First-principles data

We ran r2SCAN on In3As2Sb [I-4m2] and found that its formation energy is -0.32 eV atom⁻¹.
When W3TaS4Se4 [P3m1] is calculated with PBE+D3(BJ), the formation energy is -0.79 eV atom⁻¹.
When CrTa3Hf2C6 [Cm] is calculated with MACE-MPA-0 (machine-learned potential), the formation energy is -0.64 eV atom⁻¹.
Experimentally, NiSi (Pnma) has a formation enthalpy of -20.5 kcal/mol (298 K, listed as formation energy). We ran PBE on MnP-type NiSi [Pnma] and found that its formation energy is -0.50 eV atom⁻¹.
When SnNiAg2 [F-43m] is calculated with LDA, the formation energy is 0.02 eV atom⁻¹.
When RuNb [P63/mmc] is calculated with PBE (remark: doubtful: it includes the strain energy of another functional's geometry), the formation energy is 0.17 eV atom⁻¹.
When AlSc3YN5 [R3m] is calculated with PBE, the formation energy is -1.64 eV atom⁻¹.
When Pt2GeSi [P21/m] is calculated with PBEsol, the formation energy is -0.63 eV atom⁻¹.
We ran revPBE on Co2NI [P-4m2] (remark: doubtful: it includes the strain energy of another functional's geometry) and found that its formation energy is 0.56 eV atom⁻¹.
As measured, BaSeO4 (Pnma) has a formation enthalpy of -1150 kJ/mol. When barium selenate [F-43m] is calculated with PBE, the formation energy is -1.50 eV atom⁻¹.
We ran RPBE on PbMgSeTe [P3m1] and found that its formation energy is -0.68 eV atom⁻¹.
We ran LAK on PbInMg10 [P-62m] (remark: doubtful: it includes the strain energy of another functional's geometry) and found that its formation energy is 0.00 eV atom⁻¹.
When PbZnSe2 [P3m1] is calculated with LDA, the formation energy is -0.42 eV atom⁻¹.
We ran r2SCAN+rVV10 on MgPb2F6 [I4/mmm] and found that its formation energy is -3.03 eV atom⁻¹.
We ran PET-MAD-S 1.6 (machine-learned potential) on molybdenum phosphide [P-6m2] and found that its formation energy is -0.70 eV atom⁻¹.
When Ni2IrRuSi8 [P4/mmm] is calculated with PBE, the formation energy is -0.40 eV atom⁻¹.
When PbCsF2I [Pmmm] is calculated with PBE, the formation energy is -2.05 eV atom⁻¹.
We ran MACE-MPA-0 (machine-learned potential) on Sn2LaNaO6 [C2/m] and found that its formation energy is -2.17 eV atom⁻¹.
We ran PBE+D4 on AlPN2 [Amm2] (remark: doubtful: it includes the strain energy of another functional's geometry) and found that its formation energy is -0.14 eV atom⁻¹.
In the lab, La2Al2O6 (R-3c) shows a formation enthalpy of -3588 kJ/mol, or -3.7185 eV/atom (298 K). We ran PBEsol on LaAlO3 [P3m1] and found that its formation energy is -2.82 eV atom⁻¹.
When CoRh [Imma] is calculated with PBEsol, the formation energy is 0.09 eV atom⁻¹.
We ran AM05 on ZnMnSSe [R3m] (remark: not the ground state) and found that its formation energy is -0.40 eV atom⁻¹.
We ran PBEsol on Cd4MgS5 [I-4m2] and found that its formation energy is -0.78 eV atom⁻¹.
When Mn4CP2 [P-62m] is calculated with PBE, the formation energy is -0.36 eV atom⁻¹.